Simulation summary

compound & space group & system & theory & remark & result & measured \\
\hline
Al2SeS & P-6m2 & P substituting for Se, 1 in 18 & PBE+D3 & - & computed max. energy gap near E_F 0.795 eV; computed HOMO-LUMO energy gap ΔE_HL 0.095 eV & - \\
orthorhombic AlNbO₄ & Pnc2 & - & HSE06@PBE & - & computed max. energy gap near E_F 5.151 eV; computed HOMO-LUMO energy gap ΔE_HL 5.151 eV & - \\
hexagonal MoWSe₄ & P6̄m2 & Bi incorporated on the Se sublattice (next to 3 Mo), 1 in 16 & HSE06 & - & computed max. energy gap near E_F 1.062 eV; computed HOMO-LUMO energy gap ΔE_HL 0.000 eV & Mo0.5W0.5Se2 (monolayer, P63/mmc): optical gap = 1.65 eV (monolayer, 12 K, photoluminescence) \\
trigonal TiSi₅C₆ & P3m1 & N incorporated on the C sublattice (site 6 of 6), 16.7% N & PBE0 & doubtful: the moment doesn't fit the electron count, so bands are partly filled on this k-mesh & computed max. energy gap near E_F 0.453 eV; computed HOMO-LUMO energy gap ΔE_HL 0.000 eV; total spin moment m_s of the cell 0.611 Bohr magnetons; largest atomic spin magnetic moment 0.388 Bohr magnetons & - \\
cubic WO₃ & Im3̄ & Ta incorporated on the W sublattice, 1 in 8 & GGA-PBEsol & - & computed max. energy gap near E_F 0.463 eV; computed HOMO-LUMO energy gap ΔE_HL 0.000 eV & undoped WO3 (P21/c): band gap = 2.68 eV (bulk) \\
calcite-type ScBO₃ & - & N incorporated on the O sublattice, 16.7% N & GGA-PBE & - & computed max. energy gap near E_F 2.150 eV; computed HOMO-LUMO energy gap ΔE_HL 0.693 eV & - \\
alpha-CsCl & Pm-3m & neutral Cl interstitial, 32-atom cell & GGA-PBEsol & - & computed max. energy gap near E_F 3.327 eV; computed HOMO-LUMO energy gap ΔE_HL 0.613 eV & undoped CsCl (Pm-3m): band gap = 8.4 eV (approximate, exciton absorption not clearly separated, optical absorption) \\
hexagonal WMoSe₂Te₂ & P6̄m2 & - & PBE0@PBE & - & computed max. energy gap near E_F 1.901 eV; computed HOMO-LUMO energy gap ΔE_HL 1.901 eV & - \\
trigonal Ga₂SeS & P3m1 & neutral Ga vacancy defect (site 8 of 8), 48-atom cell & PBEsol+D3 & - & computed max. energy gap near E_F 0.251 eV; computed HOMO-LUMO energy gap ΔE_HL 0.000 eV & - \\
Si3Ge5 & P-43m & - & GFN1-xTB (tight binding) & - & computed max. energy gap near E_F 0.241 eV; computed HOMO-LUMO energy gap ΔE_HL 0.241 eV & - \\
tetragonal SnSiO₄ & I4̄ & Sb incorporated on the Si sublattice, 1 in 5 & GGA-PBEsol & - & computed max. energy gap near E_F 2.209 eV; computed HOMO-LUMO energy gap ΔE_HL 0.000 eV & - \\
cubic ZrPtGe & F4̄3m & - & revTPSS & - & computed max. energy gap near E_F 1.140 eV; computed HOMO-LUMO energy gap ΔE_HL 1.140 eV & - \\
rhombohedral ScZnInO₄ & R3m & N incorporated on the O sublattice (next to 1 Sc and 3 Zn), 1 in 16 & LDA & - & computed max. energy gap near E_F 1.138 eV; computed HOMO-LUMO energy gap ΔE_HL 0.000 eV & - \\
Sn₂PtS₄Se₂ & - & P incorporated on the Se sublattice in a sheet, 1 in 6 & GGA-PBE & - & computed max. energy gap near E_F 0.801 eV; computed HOMO-LUMO energy gap ΔE_HL 0.328 eV & - \\
monoclinic HfO2 & P21/c & - & HSE06@PBE & - & computed max. energy gap near E_F 5.862 eV; computed HOMO-LUMO energy gap ΔE_HL 5.862 eV & band gap = 5.7 eV (monoclinic) \\
alpha-Si3N4 & P31c & C substituting for N (site 4 of 4), 1 in 16 & PBE+D3(BJ) & - & computed max. energy gap near E_F 3.225 eV; computed HOMO-LUMO energy gap ΔE_HL 1.110 eV & undoped Si3N4 (P31c): optical gap = 5.6 eV (powder, diffuse reflectance edge) \\
B2NP & R3m & Ga substituting for B (next to 1 N), 1 in 26 & PBE0 & - & computed max. energy gap near E_F 1.733 eV; computed HOMO-LUMO energy gap ΔE_HL 1.733 eV & - \\
β-K2SO4-type Ba₂SiO₄ & - & Pb incorporated on the Ba sublattice (20-fold site), 1 in 8 & HSE06@PBE & - & computed max. energy gap near E_F 5.571 eV; computed HOMO-LUMO energy gap ΔE_HL 5.571 eV & - \\
tetragonal Al₃BN₄ & P4̄2m & under +2.4% of biaxial strain in the (001) plane & r²SCAN & - & computed max. energy gap near E_F 3.655 eV; computed HOMO-LUMO energy gap ΔE_HL 3.655 eV & - \\
rhombohedral Cd₂SSe & R3m & Al incorporated on the Cd sublattice (next to 1 S and 3 Se), under -3% of biaxial strain in the (0001) plane ({111} on the underlying cubic axes), 1 in 14 & GGA-PBEsol & - & computed max. energy gap near E_F 0.682 eV; computed HOMO-LUMO energy gap ΔE_HL 0.000 eV & - \\
monoclinic GeSi₃O₈ & C2/m & Ag incorporated on the Si sublattice (site 2 of 2), 1 in 9 & GGA-PBEsol & - & computed max. energy gap near E_F 2.509 eV; computed HOMO-LUMO energy gap ΔE_HL 0.338 eV & - \\
cubic CdZn₃S₄ & P4̄3m & - & vdW-DF-C09 & - & computed max. energy gap near E_F 1.720 eV; computed HOMO-LUMO energy gap ΔE_HL 1.720 eV & Cd0.25Zn0.75S (alloy, P63mc): band gap = 3.2 eV (film, optical absorption) \\
tetragonal Ge₅SiN₈ & I4̄ & neutral Si self-interstitial, 28-atom cell & HSE06@PBE & - & computed max. energy gap near E_F 1.975 eV; computed HOMO-LUMO energy gap ΔE_HL 1.975 eV & - \\
monoclinic La₃Al₃N₂O₆ & Cm & neutral Al vacancy defect (3-fold site), 28-atom cell & HSEsol & - & computed max. energy gap near E_F 2.458 eV; computed HOMO-LUMO energy gap ΔE_HL 1.133 eV; total spin moment m_s of the cell 1 Bohr magnetons; largest atomic spin magnetic moment 0.332 Bohr magnetons & - \\
wurtzite GaP & - & neutral H interstitial, 36-atom cell & GGA-PBE & - & computed max. energy gap near E_F 0.944 eV; computed HOMO-LUMO energy gap ΔE_HL 0.000 eV & GaP (P63mc): band gap = 2.19 eV (nanostructure, film, 10 K, photoluminescence excitation) \\
orthorhombic Ge₃Si₇ & Imm2 & - & r²SCAN0 & - & computed max. energy gap near E_F 1.950 eV; computed HOMO-LUMO energy gap ΔE_HL 1.950 eV & Si0.70Ge0.30 (alloy, amorphous): optical gap = 1.5 eV (film, hydrogenated (a-Si1-xGex:H)) \\
orthorhombic SnGe₂SiO₈ & Cmmm & neutral O vacancy defect (next to 2 Ge and 1 Sn), 24-atom cell & HSE06@PBE & - & computed max. energy gap near E_F 3.255 eV; computed HOMO-LUMO energy gap ΔE_HL 3.255 eV & - \\
tetragonal SrHBr & P4/nmm & - & RPBE & - & computed max. energy gap near E_F 4.086 eV; computed HOMO-LUMO energy gap ΔE_HL 4.086 eV & - \\
cubic KTlCr₂F₆ & Fm3̄m & - & RPBE & - & computed max. energy gap near E_F 0.699 eV; computed HOMO-LUMO energy gap ΔE_HL 0.000 eV & - \\
monoclinic MgZnO₂ & C2 & - & GGA-PBEsol & - & computed max. energy gap near E_F 1.830 eV; computed HOMO-LUMO energy gap ΔE_HL 1.830 eV & MgZnO2 (alloy, P63mc): band gap = 4.5 eV (film) \\
rhombohedral K₃Li₃PAs & R3m & - & HSE06 & - & computed max. energy gap near E_F 1.834 eV; computed HOMO-LUMO energy gap ΔE_HL 1.834 eV & - \\
orthorhombic SrGa₂Se₄ & Cccm & neutral Ar interstitial, 28-atom cell & r²SCAN & - & computed max. energy gap near E_F 2.269 eV; computed HOMO-LUMO energy gap ΔE_HL 2.269 eV & - \\